PBEsol+DMFT gives a neutral antimony monovacancy (6-fold site) in MnSb4Se7 (C2/m) (calculated in a cell of 36 atoms) (remark: not the ground state) a largest lasting moment of a d shell in the paramagnet of 4.593 μB and a largest instantaneous moment of a d shell of 4.641 μB.
SG4 gives neutral palladium on the copper site (site 2 of 2) in CaPd6Cu6 intermetallic (C2/m) (calculated in a cell of 26 atoms) (remark: doubtful: the average over energy may be far from the value at the Fermi level itself, and can even change the other way) a density of states within about 0.4 eV of the Fermi level of 0.545 states/eV per atom.
r2SCAN+D3(BJ) predicts that argyrodite Li6PO5Cl has a calculated widest gap near the Fermi level of 6.462 eV and a calculated gap between filled and empty levels of 6.462 eV.
DFT-HSE06 predicts that Be2Pb2PAs3 (C2) has an energy of formation of -0.1 eV per atom.
SevenNet-0 (machine-learned potential) gives CoCuAl2 intermetallic (Fm-3m) (remark: without LO-TO splitting) a top optical phonon of 257 cm⁻¹.
MACE-MPA-0 (machine-learned potential) gives a (10-10)-oriented surface of Sr2Mg6Zn3 intermetallic (P-62m) (film thickness 7.4 Å) a surface energy of 0.5 J/m².
MACE-MPA-0+D3(BJ) (machine-learned potential) gives a neutral N vacancy (site 4 of 6) in Ti2N2O (P1) (30-atom cell, from the pure elements) a defect formation energy of 0.8 eV.
DFT-r2SCAN predicts that a neutral yttrium monovacancy in YAgAl intermetallic (P31m) (relative to the pure elements, supercell of 54 atoms) has a defect formation energy of 2.9 eV.
r2SCAN+D3(BJ) predicts that a neutral Ge-on-Sn antisite (site 2 of 3) in Sn3Ge2 (I-4m2) (30-atom cell) has a density of states within about 0.4 eV of the Fermi level of 0.066 states/eV per atom.
DFT (LDA) gives Y4BSe3 (Cmmm) a volume of 22 Å³ per atom.
PBEsol+DMFT predicts that Fe4Ni5 intermetallic (I4/mmm) has a largest lasting moment of a d shell in the paramagnet of 2.285 μB and a largest instantaneous moment of a d shell of 2.617 μB.
HISS predicts that TiNbCN (P-6m2) has a density of states within about 0.4 eV of the Fermi level of 0.379 states/eV per atom.
HSE06+D3(BJ) gives an atomically thin sheet of KOsOBr4 (C2/m) (1 layer thick) a calculated band gap of 0.0 eV.
PET-OMAD-S (machine-learned potential) predicts that Zn4P2Sb3As3 (P1) has a volume of 24 Å³ per atom.
DFT-r2SCAN predicts that Si substituting for Ge in HfGe (Fm-3m) (1 in 16) has a lattice constant a of 5.413 Å, a mean distance from the doped site to its 6 nearest neighbours of 2.689 Å and a change in volume per atom of -0.227 %.
PET-OMAD-S (machine-learned potential) predicts that substitutional yttrium on the titanium site (8-fold site) in Mn5Si3-type pentatitanium trisilicide (1 of 20 replaced) has a substitution energy of 2.2 eV.
HSE03 predicts that the (11-20) NiSiP2 surface (P3m1) (film thickness 3.4 Å) has a work function of 5.4 eV.
DFT-PBEsol gives substitutional zinc on the aluminum site (site 2 of 3) in TiCu6Al6 intermetallic (C2/m) (1 of 12 replaced) a substitution energy of 0.4 eV.
DD-r2SCANH predicts that the barium mercury selenide BaHgSe2 (Pmc2_1) has a calculated widest gap near the Fermi level of 1.860 eV and a calculated gap between filled and empty levels of 1.860 eV. When it is measured, the band gap is 1.56 eV (optical diffuse reflectance spectroscopy).
PBEsol+U gives a (010)-oriented surface of iron bismuth tin oxide FeBi2SnO6 (P2_1/c) (film thickness 12.0 Å) a net moment of 0.4 μB per atom.
DFT-r2SCAN gives a neutral strontium monovacancy in strontium lanthanum indium nitride SrLa2InN (P4/mmm) (calculated in a cell of 30 atoms) a mean outward shift of the defect site's first shell of neighbours of 0.089 Å and a largest shift of a host atom of 0.565 Å.
DFT-PBEsol predicts that HfZrZn2Ga4 intermetallic (I4/mmm) has a density of states within about 0.4 eV of the Fermi level of 0.262 states/eV per atom, a shear modulus (Hill average) of 73.87 GPa, a Young's modulus (Hill average) of 183.1 GPa, a highest zone-centre vibration of the computed cell of 260.8 cm⁻¹, an energy of mixing from ZrZnGa2 and HfZnGa2 in the P4/mmm structure of 0.020 meV/atom and a Poisson's ratio (Hill average) of 0.239.
mBEEF predicts that neutral strontium on the lead site in SrPb2O2Cl2 (C2/m) (relative to the pure elements, supercell of 28 atoms) (remark: doubtful: it includes the strain energy of another functional's geometry) has a defect formation energy of -3.9 eV.
DFT-PBEsol gives Mg2Ru2Sn (P4/mbm) an elastic constant C33 of 97.63 GPa, an elastic constant C44 of 45.27 GPa, a Poisson's ratio (Hill average) of 0.326, a longitudinal speed of sound in a polycrystal of 4.861 km/s, a transverse speed of sound in a polycrystal of 2.469 km/s and an elastic Debye temperature of 314.5 K.